DFT results

MoPt3 (Pmmm); PBEsol; bulk modulus K 298 GPa
rhombohedral BaLa2O6Sn (R-3, #148); MACE-MPA-0 (machine-learned potential); bulk modulus K 92 GPa
orthorhombic Mn4TaTi3 (Fmmm, #69); PBEsol; bulk modulus K 214 GPa
triclinic Al8GaSi (P1, #1); PET-OMAD-S (machine-learned potential) (remark: doubtful); bulk modulus K 77 GPa
TiV2Mo (Immm), on the lattice of TiV2Cr; PBEsol; bulk modulus K 245 GPa
LuWF6 (Fm-3m); optB88-vdW; bulk modulus K 94 GPa
Cd2SiO4 (Pbam); r2SCAN; bulk modulus K 190 GPa; vs experiment: Cd2SiO4 (Fddd): bulk modulus = 119.5 GPa (by diffraction, on a single crystal)
monoclinic As2CrCsS7 (C2, #5); SevenNet-l3i5 (machine-learned potential) (remark: not the ground state); bulk modulus K 11 GPa
GaAl4N5 (Imm2), on the lattice of InAl4N5; r2SCAN; bulk modulus K 162 GPa
tetragonal Ni5Sn2 (P4/mmm, #123), same cell size and shape as Pt5Sn2; MACE-MPA-0 (machine-learned potential); bulk modulus K 20 GPa
monoclinic InSSc3Te5 (Cm, #8); r2SCAN+rVV10; bulk modulus K 28 GPa
orthorhombic BaO3Zn2 (Immm, #71); SevenNet-l3i5 (machine-learned potential); bulk modulus K 108 GPa
tetragonal Nb4Pd3PtSi8 (I-42m, #121); PET-OMat-S (machine-learned potential); bulk modulus K 156 GPa
rhombohedral BiSSc2 (R-3m, #166); LDA; bulk modulus K 92 GPa
orthorhombic HgLi2Se4Si (Ama2, #40); PBEsol; bulk modulus K 35 GPa
V2Ta2Mo3 (C2/m); PET-MAD-S 1.6 (machine-learned potential); bulk modulus K 181 GPa
hexagonal LaTiZr6 (P-6m2, #187); MACE-MPA-0 (machine-learned potential); bulk modulus K 74 GPa
hexagonal PoY (P6_3/mmc, #194); HSE06; bulk modulus K 57 GPa
cubic SbTa (P2_13, #198); HSE06; bulk modulus K 162 GPa
SrScAgTe3 (Cmcm); PET-OMAD-S (machine-learned potential); bulk modulus K 41 GPa
Zr (Fm-3m); rev-vdW-DF2; bulk modulus K 93 GPa; vs experiment: Zr (P63/mmc): bulk modulus = 89.8 GPa
Ag3BiSe4 (Pmn21); PET-OMat-S (machine-learned potential); bulk modulus K 43 GPa
rhombohedral CdPSSc (R3m, #160); r2SCAN; bulk modulus K 63 GPa
trigonal As2B2GaN (P3m1, #156); PBEsol; bulk modulus K 142 GPa
trigonal Au4Cd3Sr (P3m1, #156); PET-OMAD-S (machine-learned potential); bulk modulus K 60 GPa
monoclinic AuNiRuSi3 (Pm, #6); MACE-MPA-0 (machine-learned potential); bulk modulus K 143 GPa
cubic Ir7Ta (Fm-3m, #225); GFN1-xTB (tight binding); bulk modulus K 237 GPa
Re3Pt5 (Cmmm); PBEsol; bulk modulus K 329 GPa
tetragonal CrMoV2 (P4/mmm, #123), same cell size and shape as V2CrMn; PBEsol; bulk modulus K 361 GPa
orthorhombic Cu2NbNi2Rh (Imm2, #44); r2SCAN; bulk modulus K 226 GPa
rhombohedral GaIn6Sb7 (R3, #146); PBEsol; bulk modulus K 44 GPa
monoclinic Rb2S4SrZn2 (C2/m, #12), same cell size and shape as Cs2SrZn2S4; PBEsol; bulk modulus K 19 GPa